DFT results

When BiCuW2O8 in P-1 is calculated with PBE, the ΔH_f is -1.75 eV/atom. When Heusler Ni2FeAl is calculated with r2SCAN, the ΔH_f is -0.35 eV/atom. We ran r2SCAN on CuFeSe2 in P-42m and found that its crystal density is 5.36 g cm⁻³ and its cohesion energy is 3.79 eV/atom. Measurements on CuFeSe2 (eskebornite, Pm-3m) find a density of 5.35 g/cm³ (directly measured). We ran r2SCAN on W and found that its net magnetization is 0.00 Bohr magnetons per atom. When RbFeCl3 in I4/mcm is calculated with r2SCAN, the volume per atom is 24.3 Å³/atom. When K2LiAlH6 in Fm-3m is calculated with PBE, the volume per atom is 12.0 Å³/atom. We ran r2SCAN+rVV10 on Ac2MgZn3Ge4 in P-4m2 and found that its crystal density is 7.50 g cm⁻³, its cohesion energy is 3.61 eV/atom and its DOS at E_F is 0.347 per eV per atom. When Ti3NiGa2 in P-6m2 is calculated with r2SCAN, the ΔH_f is -0.36 eV/atom. When Ba3SrZn2W2O12 in R3m is calculated with r2SCAN, the ΔH_f is -2.70 eV/atom. We ran r2SCAN+rVV10 on Ba2BiAt in P6_3/mmc and found that its net magnetization is 0.00 Bohr magnetons per atom. When PBr4Cl5 in P1 is calculated with r2SCAN+D4, the crystal density is 2.69 g cm⁻³ and the energy relative to competing phases is 19 meV per atom. When POCl3 in Pnma is calculated with r2SCAN+D4, the volume per atom is 25.7 Å³/atom. We ran HSE06 on CsPt2IrSe6 in P-31m and found that its theoretical band gap E_g is 1.87 eV. We ran PBE on PrCr2Si2C in P4/mmm and found that its volume per atom is 14.5 Å³/atom. When W16O43Cl10 in P2 is calculated with r2SCAN, the crystal density is 4.46 g cm⁻³, the energy relative to competing phases is 29 meV per atom and the cohesion energy is 5.90 eV/atom. We ran r2SCAN on Lu2FeS4 in Fd-3m and found that its net magnetization is 0.00 Bohr magnetons per atom. We ran r2SCAN+rVV10 on HgPdS2 in Pnnm and found that its net magnetization is 0.00 Bohr magnetons per atom. When YPtIn in Pnma is calculated with PBE, the net magnetization is 0.00 Bohr magnetons per atom. We ran vdW-DF-cx on Pd4SbTe7 in P3m1 (species: Te) and found that its tellurium release energy referenced to solid Te is 0.24 eV per Te atom and its mass of tellurium liberated in step 1 relative to initial sample mass is 8.9 %. We ran r2SCAN on LiTiOF3 in P2_1 and found that its ΔH_f is -3.45 eV/atom. We ran r2SCAN+rVV10 on RbBiAl2O6 in P312 and found that its net magnetization is 0.00 Bohr magnetons per atom. When SrBr2·2H2O in C2/m is calculated with r2SCAN+rVV10, the volume per atom is 18.2 Å³/atom. When MgSnN2 in I-42d is calculated with HSE06, the theoretical E_g (direct) is 2.18 eV. Experiment gives MgSnN2 (alloy, Fm-3m) a band gap of 2.3 eV. When KNiO2 in Cmcm is calculated with HSE06, the theoretical E_g (direct) is 2.91 eV.